First-principles data

Sc₁₁Rh₄Al₉ (space group Cmmm, No. 65); DFT (r2SCAN); incompressibility 93 GPa
Cs₂Pb₂Te₃ (space group C2/c, No. 15); r2SCAN+rVV10; incompressibility 20 GPa
MgB (space group R-3m); DFT (r2SCAN); incompressibility 95 GPa
AgIr₂O₆ (space group P3̄1m, No. 162); DFT (r2SCAN); incompressibility 97 GPa
Ca₄IrO₆ (space group R3̄c, No. 167); DFT (r2SCAN); incompressibility 121 GPa
HgGa₂O₄ (space group Fd3̄m, No. 227); DFT (r2SCAN); incompressibility 176 GPa
Hf₂Zn (space group I4/mmm, No. 139); r2SCAN+rVV10; incompressibility 121 GPa
Ba₁₆PbMn₇I₄₈ (space group P1̄, No. 2); r2SCAN+U+rVV10; incompressibility 21 GPa
SrZnOS (space group P6₃mc, No. 186); DFT (r2SCAN); incompressibility 70 GPa
double perovskite Mn₂FeReO₆; DFT (r2SCAN); incompressibility 184 GPa
AlB2-type MnB₂; DFT (r2SCAN); incompressibility 196 GPa [measured: bulk modulus 169.9 GPa (powder, X-ray diffraction in a diamond anvil cell)]
Mn₃Fe₈Si₅ (space group Pm3̄m, No. 221); DFT (r2SCAN); incompressibility 236 GPa